BaPtZnIn(11-20) [R3m] (9.0 Å film) was studied in HISS+SOC, where its theoretical band gap equals 0.00 eV. Within r²SCAN, MgCd2SSe2 [P3m1] is found to have a hole mass (harmonic mean over directions) of 0.577 m_e. La6SiP2S3 [C2/m] was studied in r2SCAN+SOC, where its density of states within about 0.4 eV of the Fermi level equals 0.326 states/eV per atom. MgNi4Sb [F-43m] was studied in revTPSS, where its density of states within about 0.4 eV of the Fermi level equals 0.992 states/eV per atom. Mg3IrCu [Cmcm] was studied in r²SCAN, where its formation energy equals -0.22 eV/atom. Within r2SCAN+D3(BJ), a neutral Ta interstitial in TaNb2WSe8 [Pmm2] (24-atom cell) is found to have a largest shift of a host atom of 0.178 Å. Within LDA, Se substituting for O (site 3 of 5) in B-type Sc2O3 [C2/m] (1 in 27) (remark: doubtful: it includes the strain energy of another functional's geometry) is found to have a substitution energy of 6.09 eV. Within r²SCAN, a Bi_Sn center in Hf6MnSn2 [P-62m] (1 in 6) is found to have a lattice constant a of 7.925 Å, a lattice constant c of 3.445 Å, a mean distance from the doped site to its 11 nearest neighbours of 3.129 Å and a change in volume per atom of 0.579 %. Within r2SCAN+SOC, Zr5Ti3Pd2Au2 [Imm2] is found to have a density of states within about 0.4 eV of the Fermi level of 0.691 states/eV per atom and an energy of mixing from Zr4PdAu and Ti4PdAu in the P4/mmm structure of 36.57 meV/atom. Zn substituting for Al (next to 1 As and 3 P) in Al6P5As [C222] (1 in 24) was studied in HSE06 (remark: doubtful: it includes the strain energy of another functional's geometry), where its substitution energy equals 2.07 eV. A two-dimensional crystal of MoTe2 [P-6m2] (4 layers) was studied in LDA, where its electron affinity equals 4.18 eV. Experiment gives MoTe2 (P63/mmc) an electron affinity of 4.14 eV (film, 5.6 nm, UPS valence edge combined with the Tauc gap). Within vdW-DF2, a Bi_Si center (next to 3 Ge and 1 Sn) in Sn5Ge4Si3 [P3m1] (1 in 9) is found to have a theoretical gap between filled and empty levels of 0.000 eV. TiAuAl [F-43m] was studied in r2SCAN+SOC, where its hole mass (harmonic mean over directions) equals 1.166 m_e. BaPdGe(001) [P213] (10.1 Å film) was studied in HSE06, where its work function equals 2.98 eV. Within PBEsol, the (100) surface of Cd2HgS3 [Cmc21] (6.2 Å film) is found to have a surface energy of 0.40 J/m2. Within r²SCAN, an Ag_Mn center in a sheet of Ca2MnI6 (1 in 4) is found to have a lattice constant a of 7.628 Å, a height between the outermost atoms of 3.496 Å, a mean distance from the doped site to its 6 nearest neighbours of 2.999 Å and a change in area per atom of 0.071 %. The (001) surface of Fe2Co3Pt4 [C2/m] (15.0 Å film) was studied in EAM (force field), where its surface energy equals 2.64 J/m2. A neutral V_F center (site 3 of 5) in Pd2F5 [P-1] (28-atom cell) was studied in r²SCAN, where its density of states within about 0.4 eV of the Fermi level equals 0.451 states/eV per atom. Within r²SCAN, a neutral Al_In center (10-fold site) in In5Al [Fmmm] (24-atom cell, In-rich) (remark: doubtful) is found to have a formation energy of -0.14 eV. Within r²SCAN, Ta2MoPt5 [Cmmm] is found to have a mean distance from Ta to its 12 nearest neighbours of 2.807 Å. A neutral Sn_Au center (next to 1 Au, 1 In and 6 Sn) in PdAu3In3Sn3 [P3m1] (30-atom cell) was studied in MS0 (remark: doubtful), where its density of states within about 0.4 eV of the Fermi level equals 0.362 states/eV per atom. Within r2SCAN+rVV10, BaHOBr [Pnma] is found to have a theoretical band gap of 5.10 eV. Within r²SCAN, Au substituting for Ag (site 1 of 2) in BeAg2SiTe4 [I-4] (1 in 16) is found to have a theoretical widest gap near the Fermi level of 1.230 eV and a theoretical gap between filled and empty levels of 1.230 eV. A (001) surface slab of ZrPdIn2 (about 10 Å thick (on the ordered crystal's own axes), with Al for the outermost In) was studied in HSE06, where its work function equals 4.09 eV. Within r2SCAN+SOC, a neutral Zn-on-Mg antisite in Sr5MgZn2 [Fmmm] (32-atom cell, from the pure elements) (remark: doubtful: it includes the strain energy of another functional's geometry) is found to have a formation energy of -0.11 eV. A sheet of HfSnPtSe6 [R3] (1 layer) was studied in r2SCAN+D3(BJ), where its ionization energy equals 6.04 eV. Within HSE06, a neutral Ni-on-Al antisite (next to 6 Al, 6 Co and 2 Ni) in Co5Ni2Al7 [C2/m] (28-atom cell, from the pure elements) (remark: doubtful: it includes the strain energy of another functional's geometry) is found to have a formation energy of 1.17 eV. Within r²SCAN, a neutral Rh_Au center (4-fold site) in La2RhAu3Zn4 [P-4m2] (30-atom cell) is found to have a density of states within about 0.4 eV of the Fermi level of 0.539 states/eV per atom. Within r²SCAN, W substituting for Mo (14-fold site) in Mo5Cr4 [I4/mmm] (10% W) is found to have a density of states within about 0.4 eV of the Fermi level of 0.683 states/eV per atom. Within r²SCAN, CsMnVCl6(11-20) [P312] (9.5 Å film) is found to have an electron affinity of 5.64 eV. Within r²SCAN, MgIrGe(10-10) [P-62m] (11.4 Å film) is found to have a mean distance to the nearest neighbour of 2.536 Å, a distance between the film's outermost nuclei of 10.38 Å and a shortest distance between two atoms of 2.429 Å. Within r2SCAN+rVV10, Sn substituting for Bi in Cu2InBi2Se2O4 [I4/mmm] (1 in 8) is found to have a density of states within about 0.4 eV of the Fermi level of 0.237 states/eV per atom.